{"formula": "ordered W0.5Mo0.5Al(110)", "sg": "P4mm", "case": "slab thickness = 11.4 Å", "xc": "r2SCAN+rVV10", "calculated band gap [eV]": 0.0}
{"formula": "K2NaSbO4(100)", "sg": "I-4", "case": "slab thickness = 6.1 Å", "xc": "DFT (LDA)", "calculated band gap [eV]": 2.9}
{"formula": "BaMoF6", "case": "(11-20)-oriented film, ca. 11 Å thick, in the ordered crystal's own setting", "xc": "DFT-HSE06", "calculated band gap [eV]": 0.9}
{"formula": "ordered In0.5Al0.5Se(001)", "sg": "C2/c", "case": "slab thickness = 17.2 Å", "xc": "DFT-HSE06", "calculated band gap [eV]": 1.3}
{"formula": "ScVB4(11-20)", "sg": "P6/mmm", "case": "slab thickness = 7.6 Å", "xc": "DFT-HSE06", "calculated band gap [eV]": 0.0}
{"formula": "TiCo", "sg": "Cmcm", "case": "(001) surface, 4.0 Å film", "xc": "DFT-PBEsol", "calculated band gap [eV]": 0.0, "expt.": "bulk TiCo (Pm-3m): band gap = 0 eV (a metal, no gap)"}
{"formula": "GaAlSeS", "sg": "P3m1", "case": "free-standing 2D crystal, 2 layers thick", "xc": "DFT-r2SCAN", "calculated band gap [eV]": 1.8}
{"formula": "Mg5YAg6(001)", "sg": "P2/m", "case": "slab thickness = 21.3 Å", "xc": "DFT-r2SCAN", "calculated band gap [eV]": 0.0}
{"formula": "Zr3PtN(110)", "sg": "Cmcm", "case": "slab thickness = 12.8 Å", "xc": "HISS", "calculated band gap [eV]": 0.0}
{"formula": "Mg3LaY2Ag3", "sg": "Amm2", "xc": "DFT-PBEsol", "calculated band gap [eV]": 0.0}
{"formula": "PtAl4Ga", "sg": "P4/mmm", "xc": "HISS", "calculated band gap [eV]": 0.0}
{"formula": "HfZrSn(10-10)", "sg": "P-62m", "case": "slab thickness = 13.3 Å", "xc": "DFT-HSE06", "calculated band gap [eV]": 0.0}
{"formula": "ZrNiAuAl", "sg": "P-3m1", "case": "(10-10) surface, 14.7 Å film", "xc": "r2SCAN+rVV10", "calculated band gap [eV]": 0.0}
{"formula": "CoPt2Cu2", "sg": "R3m", "xc": "DFT-HSE06", "calculated band gap [eV]": 0.0}
{"formula": "Bi2Se2Te", "sg": "Immm", "xc": "rev-vdW-DF2", "calculated band gap [eV]": 0.5, "expt.": "Bi2Se2Te (alloy, R-3m): band gap = 0.25 eV (ARPES at 10-80 K)"}
{"formula": "Ag3PTe4", "sg": "Pmn21", "xc": "vdW-DF", "remark": "doubtful: the gap is so narrow that the bands may be crossed or inverted", "calculated band gap [eV]": 0.0}